{"formula": "Co2FeGa", "sg": "Fm-3m", "xc": "OFR2", "volume [Å³ per atom]": 11.2, "measured": "volume 11.80 Å³/atom (diffraction)"}
{"formula": "IrGe", "sg": "Pnma", "xc": "r2SCAN0", "volume [Å³ per atom]": 15.2, "measured": "volume 15.37 Å³/atom (diffraction)"}
{"formula": "barium hydride (BaH2)", "sg": "Pnma", "xc": "vdW-DF2", "volume [Å³ per atom]": 19.5, "measured": "volume 18.54 Å³/atom (diffraction)"}
{"formula": "LuNiC2", "sg": "Amm2", "xc": "B3LYP", "volume [Å³ per atom]": 11.9}
{"formula": "YbCl2", "sg": "Pbca", "xc": "r2SCAN+D4", "volume [Å³ per atom]": 24.5, "measured": "volume 25.61 Å³/atom (diffraction)"}
{"formula": "Pd2Al", "sg": "Pnma", "xc": "rev-vdW-DF2", "volume [Å³ per atom]": 14.5}
{"formula": "La2O2Te", "sg": "I4/mmm", "xc": "LAK", "volume [Å³ per atom]": 23.4, "measured": "volume 22.13 Å³/atom (diffraction)"}
{"formula": "Heusler Rh2MnSn", "xc": "PBE", "volume [Å³ per atom]": 15.5, "measured": "volume 15.27 Å³/atom (diffraction)"}
{"formula": "RbSn2Br5", "sg": "I4/mcm", "xc": "PBE", "volume [Å³ per atom]": 35.4}
{"formula": "CaAl2Si2O7(OH)2·H2O", "sg": "Cmcm", "xc": "PBE0", "volume [Å³ per atom]": 8.9, "measured": "volume 8.88 Å³/atom (295 K, diffraction)"}
{"formula": "LaAu", "sg": "Pnma", "xc": "PET-OMat (a learned potential that was trained on PBE), at its own relaxed structure and not DFT's", "volume [Å³ per atom]": 27.9}
{"formula": "ferrous iodide (FeI2)", "sg": "P-3m1", "xc": "HSE06", "volume [Å³ per atom]": 36.3}
{"formula": "perovskite calcium tin oxide", "xc": "r2SCAN+D3", "volume [Å³ per atom]": 12.2, "measured": "volume 12.42 Å³/atom (diffraction)"}
{"formula": "chromium tetraphosphide (CrP4)", "sg": "C2/c", "xc": "PBE0", "volume [Å³ per atom]": 15.7}
{"formula": "cerium hexaboride (CeB6)", "sg": "Pm-3m", "xc": "revTPSS", "volume [Å³ per atom]": 9.8, "measured": "volume 10.16 Å³/atom (338 K, diffraction)"}
{"formula": "hcp Cd", "sg": "P63/mmc", "xc": "LAK", "volume [Å³ per atom]": 25.2, "measured": "volume 21.59 Å³/atom (diffraction)"}